First-principles data

Formula; Space group; Case; Method; Remark; Result; measured
tetragonal CsKMgSe2 (cesium potassium magnesium selenide); P-4m2, #115; pressure: 3 GPa; r2SCAN; -; dilatation ΔV/V -8.955 %; -
orthorhombic SnGeSe2; Cmc21, #36; -; HSE06@PBE; -; calculated E_g (direct) 0.377 eV; -
CoPdO2 delafossite; -; under biaxial strain of +2% in the (0001) plane; LDA; -; "lattice parameter a 2.843 angstrom; lattice parameter c 17.30 angstrom; calculated density 8.123 g/cm³; average distance from each atom to its closest neighbor 1.902 angstrom; shortest bond length from Co to its first coordination sphere 1.882 angstrom; first-shell Co bond distance (max.) 1.882 angstrom"; unstrained CoPdO2 (3R delafossite, R-3m): a = 2.83, c = 17.73 Å (300 K)
alpha-cristobalite SiO2; P41212, #92; under biaxial strain of +1.5% in the (001) plane; r2SCAN; -; atomic volume 14.8 Å³/atom; unstrained SiO2 (P41212): volume = 14.11 Å³/atom (10 K, diffraction)
rhombohedral Bi3SbTe6; R3m, #160; -; LDA; doubtful: the gap is so narrow that the bands may be crossed or inverted; calculated band gap 0.08 eV; -
Li6PAs; P-6m2; -; PBE; -; atomic volume 15.5 Å³/atom; -
tetragonal W-Ir-Co-Al compound WIrCoAl; P4mm, #99; -; PBE; -; atomic volume 13.4 Å³/atom; -
ferroelectric TaLiO3; -; -; PBE; -; "lowest optical phonon frequency at Γ (imaginary shown as negative) 135.9 cm-1; ε_∞ (isotropic average) 5.075; mean long-wavelength refractive index 2.253; refractive index difference n_e − n_o 0.022"; electronic permittivity = 4.53 (single crystal, along c, 300 K, infrared reflectivity fit), refractive index = 2.175 (single crystal, at 589 nm), size of the birefringence = 0.002 (stoichiometric composition)
tetragonal Sc4YN5 (scandium yttrium nitride); I4/mmm, #139; -; PET-OMAD-S (machine-learned potential); -; atomic volume 11.8 Å³/atom; -
trigonal MgZn3O4 (magnesium zinc oxide); P3m1, #156; -; PBEsol; -; atomic volume 11.8 Å³/atom; -
orthorhombic Co-Ag-Cu compound CoAg2Cu; Ama2, #40; uniaxially strained by +1% along [010]; PBEsol; -; net magnetization 0.36 μB/atom; -
Ca3Hg2; P4/mbm; -; PBE; doubtful; N(E) within ~0.2 eV of E_F 0.863 states/eV per atom; -
orthorhombic CaMgCrO4 (calcium magnesium chromium oxide); Fmm2, #42; -; PBEsol; not the ground state; formation energy per atom -2.38 eV/atom; -
monoclinic Sc5In2N7 (scandium indium nitride); C2/m, #12; +1.6% (010) biaxial strain, out-of-plane dimension fixed; PBE; -; calculated band gap 0.88 eV; -
orthorhombic Co-Pt-Cu-Al compound Co3Pt2Cu3Al8; Pmm2, #25; under biaxial strain of +1.2% in the (001) plane; PBEsol; -; "first-shell Pt bond distance (max.) 3.068 angstrom; out-of-plane strain ε_⊥ for the (001) orientation -1.768 %"; -
monoclinic Mg6SnZnSe8 (magnesium tin zinc selenide); C2/m, #12; under biaxial strain of -3% in the (001) plane; PBE; -; "lattice parameter a 13.24 angstrom; lattice constant b 7.640 angstrom; lattice parameter c 6.931 angstrom; calculated density 4.804 g/cm³; average distance from each atom to its closest neighbor 2.714 angstrom; shortest bond length from Se to its first coordination sphere 2.673 angstrom"; -